formula; symmetry; case; experiment; method; remark; highest optical phonon frequency at Γ [cm^-1]
tetragonal FeCuN; P4/nmm; -; -; SevenNet-l3i5 (machine-learned potential); without LO-TO splitting; 651
trigonal HfZrSe₃Te; P3m1; +2% biaxial strain in the (0001) plane, other dimensions held; -; rVV10; without LO-TO splitting; 225
rhombohedral Lu₂BiSbO₆; R3; -1% biaxial strain in the (0001) plane; -; DFT-PBEsol; without LO-TO splitting; 642
GaAl2P3; Immm; on the lattice of GaAl2As3; -; DFT-HSE06; without LO-TO splitting; 225
tetragonal ordered InAs₀.₈Sb₀.₂; I4̄m2; +2.4% uniaxial strain along [001]; -; DFT-r2SCAN; without LO-TO splitting; 222
monoclinic AlInSi₂S₆; Cm; +2.4% uniaxial strain along [100]; -; rVV10; without LO-TO splitting; 550
MgCdSi2P4; I-4; -; -; HISS; without LO-TO splitting; 509
orthorhombic AgAlSTe; I2₁2₁2₁; -; -; DFT-r2SCAN; without LO-TO splitting; 415
Cd3ZnSe4; R3m; at 3 GPa; -; PET-OMat-S+D3(BJ) (machine-learned potential); without LO-TO splitting; 237
alpha-TeO₂; -; -3% biaxial strain in the (110) plane; TeO2 (P41212): highest zone-centre phonon = 786 cm⁻¹ (at 85 K, by Raman scattering, on a single crystal); r2SCAN+D3(BJ); without LO-TO splitting; 780
tetragonal HfNbCN; I4₁md; -; -; DFT-PBEsol; without LO-TO splitting; 638
monoclinic Ba₂CN₂BrI; Cm; -; -; DFT-PBEsol; without LO-TO splitting; 1982
trigonal Co₂Al₂Si; P3̄m1; +2% uniaxial strain along [0001], other dimensions held; -; DFT-PBEsol; without LO-TO splitting; 382
GaSnSb; P-3m1; -1.5% uniaxial strain along [1-100]; -; DFT-r2SCAN; without LO-TO splitting; 245
cubic PtCoZnGa; F4̄3m; -; -; DFT-PBEsol; "not the ground state; without LO-TO splitting"; 210
tetragonal MgCu₂SiS₄; I4̄2m; -; -; DFT-PBEsol; without LO-TO splitting; 499
In4AsSb3; R3m; -; -; DFT-r2SCAN; without LO-TO splitting; 207
hexagonal SrLiSb; P6̄m2; -; -; DFT-PBEsol; without LO-TO splitting; 388
RbIn2ClBr2; I4/mmm; -; -; DFT-r2SCAN; without LO-TO splitting; 119
tetragonal AgPbSeF; P4/nmm; -1.5% biaxial strain in the (001) plane, other dimensions held; -; DFT-PBEsol; without LO-TO splitting; 258
trigonal In₄GaAlP₆; P3m1; -; -; DFT-r2SCAN; without LO-TO splitting; 440
BaSiTe3; P-1; -; -; r2SCAN+D4; without LO-TO splitting; 386
cubic NiCu₂Al; F4̄3m; -; -; EAM (force field); without LO-TO splitting; 278
trigonal IrPt₂Al₂; P3̄m1; at 10 GPa; -; DFT-r2SCAN; without LO-TO splitting; 389